Calculations on WNbSe4 in P-3m1 with GFN1-xTB (tight binding) (remark: without LO-TO splitting) yield a highest-frequency Γ mode without LO–TO splitting of 303 cm⁻¹. Calculations on Ga2SiTe in P3m1, no. 156 with PBE+D3(BJ) (remark: without LO-TO splitting) yield a highest-frequency Γ mode without LO–TO splitting of 383 cm⁻¹. Calculations on ordered Mg0.5Hg0.5O in P3m1, no. 156 with LDA (remark: without LO-TO splitting) yield a highest-frequency Γ mode without LO–TO splitting of 604 cm⁻¹. With PET-OMAD-S (machine-learned potential), we obtain for AlInTe3 in P63/mmc, no. 194 (remark: without LO-TO splitting) a highest-frequency Γ mode without LO–TO splitting of 314 cm⁻¹. With PBEsol, we obtain for cubic strontium titanate in Pm-3m, no. 221 (+1.5% strain applied along the [111] axis) (remark: without LO-TO splitting) a highest-frequency Γ mode without LO–TO splitting of 534 cm⁻¹. Experimentally, unstrained SrTiO3 (cubic perovskite, Pm-3m) has a highest zone-centre phonon of 546 cm⁻¹ (earlier experimental reports). Calculations on Ga5BP6 in Cm, no. 8 with PBEsol (remark: without LO-TO splitting) yield a highest-frequency Γ mode without LO–TO splitting of 620 cm⁻¹. With SevenNet-0+D3(BJ) (machine-learned potential), we obtain for Lu2AsPO8 in I-4m2 (remark: without LO-TO splitting) a highest-frequency Γ mode without LO–TO splitting of 1004 cm⁻¹. Calculations on cubic perovskite NbSrO3 in Pm-3m, no. 221 with vdW-DF-cx (remark: without LO-TO splitting) yield a highest-frequency Γ mode without LO–TO splitting of 627 cm⁻¹.